{"formula": "MgBeTe2", "sg": "I-42d", "xc": "an optimally tuned hybrid with spin-orbit coupling", "calculated band gap [eV]": 3.17}
{"formula": "RuW7S16", "sg": "Cm", "xc": "HSE06+D3", "calculated band gap [eV]": 1.08}
{"formula": "NpHBr2", "sg": "P6_3/mmc, no. 194", "xc": "HSE06 hybrid DFT", "calculated band gap [eV]": 3.27}
{"formula": "GeSiTe3", "sg": "P-1", "xc": "G0W0 with spin-orbit coupling", "calculated band gap [eV]": 1.77}
{"formula": "RbBiSiS4", "sg": "P2_1/c, no. 14", "xc": "G0W0 with spin-orbit coupling", "calculated band gap [eV]": 2.83}
{"formula": "Cs", "sg": "Im-3m, no. 229", "case": "spin polarization neglected", "expt.": "Cs (bcc, Im-3m): band gap 0 eV (a metal, no gap)", "xc": "r2SCAN+rVV10", "calculated band gap [eV]": 0.00}
{"formula": "Ag16InGa15Se24S8", "sg": "P1, no. 1", "xc": "HSE06 hybrid DFT", "calculated band gap [eV]": 1.56}
{"formula": "Mg2CdZn2Te5", "sg": "I-4m2, no. 119", "xc": "G0W0 with spin-orbit coupling", "calculated band gap [eV]": 2.45}
{"formula": "Ca7Ge3N2", "sg": "Cmmm", "xc": "HSE06 hybrid DFT", "calculated band gap [eV]": 0.00}
{"formula": "Hg3BeSe4", "sg": "I-42m, no. 121", "xc": "HSE06 hybrid DFT", "calculated band gap [eV]": 0.80}
{"formula": "Ca3LaP3", "sg": "R3c", "xc": "HSE06 hybrid DFT", "calculated band gap [eV]": 1.27}
{"formula": "Sr2SF2", "sg": "P-3m1, no. 164", "xc": "r2SCAN meta-GGA", "calculated band gap [eV]": 3.91}
{"formula": "Ga3AlN4", "sg": "P-4m2", "expt.": "Ga3AlN4 (alloy, P63mc): band gap 3.95 eV (film, 106 nm, 300 K, spectroscopic ellipsometry)", "xc": "HSE06 hybrid DFT", "calculated band gap [eV]": 3.53}
{"formula": "Ba2SrTeO6", "sg": "R-3, no. 148", "xc": "an optimally tuned hybrid with spin-orbit coupling", "calculated band gap [eV]": 6.28}
{"formula": "CdBeO2", "sg": "I-42d, no. 122", "xc": "r2SCANh", "calculated band gap [eV]": 2.75}
{"formula": "Mg2IrSn", "sg": "P6_3/mmc, no. 194", "xc": "DFT (PBEsol)", "calculated band gap [eV]": 0.00}